Computed values

In experiments on ScVO4 (I41/amd), the optical gap is 3.49 eV (77 K, lowest band of the luminescence excitation spectrum). Calculations on scheelite scandium vanadate with HSE06 hybrid DFT yield a calculated E$_g$ (direct) of 3.936 eV.
With DD-r²SCANH, we obtain for Zn3TeS2 in I212121 a calculated E$_g$ (direct) of 2.247 eV.
Calculations on Rb$_2$Na$_2$SeTe in P4mm (on the lattice of Cs2Na2SeTe) with MS-PBEl yield a calculated E$_g$ (direct) of 2.255 eV.
Experiment gives Al0.75Ga0.25N (alloy, wurtzite, P63mc) a band gap of 5.25 eV (film, 300 K, deep-UV photoluminescence). Calculations on GaAl$_3$N$_4$ in P-4m2 (-2.4% biaxial strain in the (001) plane) with AM05 yield a calculated E$_g$ (direct) of 3.346 eV.
Calculations on vacancy-ordered double perovskite cesium hexabromostannate with RS-DDH yield a calculated E$_g$ (direct) of 3.490 eV.
With DFT-LDA, we obtain for AlSeCl$_7$ in P1 (at 8 GPa) a calculated E$_g$ (direct) of 2.715 eV.
Calculations on LuAgSSe in R-3m with r²SCAN+SOC yield a calculated E$_g$ (direct) of 1.846 eV.
Calculations on LiLaSe2 in R-3m with PBE0-1/3 yield a calculated E$_g$ (direct) of 4.457 eV.
Calculations on AlB$_2$N$_2$P in I-4m2 (+3% uniaxial strain along [001], other dimensions held) with DD-RSH-CAM yield a calculated E$_g$ (direct) of 2.402 eV.
With r2SCAN meta-GGA, we obtain for InGaAl2O6 in #148 (uniaxial [0001] strain of +1%) a calculated E$_g$ (direct) of 4.166 eV.
When unstrained AgAlS2 (chalcopyrite, I-42d) is measured, the band gap is 3.13 eV. Calculations on AgAlS2 in P3m1 (+0.75% biaxial strain in the (11-20) plane) with DD-RSH-CAM yield a calculated E$_g$ (direct) of 3.099 eV.
Calculations on PN (phosphorus mononitride) in C2/m with HSE06+D3(BJ) yield a calculated E$_g$ (direct) of 2.918 eV.
With CAM-B3LYP, we obtain for LiFe$_2$IO$_6$ in R3 a calculated E$_g$ (direct) of 6.220 eV and a maximum local spin moment of 4.082 Bohr magnetons.
With DFT (PBEsol), we obtain for B$_5$Bi$_2$As$_2$Sb in R3m a calculated E$_g$ (direct) of 0.432 eV.
Calculations on Cd5PbSe4Te2 in P3m1 with HSE06 hybrid DFT yield a calculated E$_g$ (direct) of 1.218 eV.
Calculations on HfZrO$_4$ (HZO) in Pmmn (+2.25% shear strain between [010] and [100]) with DFT (PBEsol) yield a calculated E$_g$ (direct) of 4.121 eV.
Calculations on NaAgSe in Cmme (on the lattice of NaAgS) with DD-RSH-CAM yield a calculated E$_g$ (direct) of 3.838 eV.
Calculations on CsHO in Cmc21 (-1.5% biaxial strain in the (001) plane) with evGW0@r²SCAN yield a calculated E$_g$ (direct) of 6.670 eV.
Calculations on CsSrH$_2$F in P4/mmm (on the lattice of CsCaH2F) with DD-PBE0 yield a calculated E$_g$ (direct) of 4.817 eV.
Calculations on MgAl$_2$GeN$_4$ in I-42m with HSE06 hybrid DFT yield a calculated E$_g$ (direct) of 4.736 eV.
Calculations on FrCs$_3$Br$_4$ in Cmmm with HSE06 hybrid DFT yield a calculated E$_g$ (direct) of 5.333 eV.
With HSE06 hybrid DFT, we obtain for MgCd$_3$HgTe$_5$ in R3m a calculated E$_g$ (direct) of 1.116 eV.
Calculations on MgCd$_4$Te$_5$ in R3m (+0.75% uniaxial strain along [1-100]) with HSE06 hybrid DFT yield a calculated E$_g$ (direct) of 1.691 eV, an E$_{strained}$ − E$_{unstrained}$ of 0.251 meV per atom and a uniaxial normal stress (compression negative) of 0.308 GPa.
With PBE0+SOC, we obtain for SrMgS$_2$O$_8$ in R-3 a calculated E$_g$ (direct) of 9.012 eV.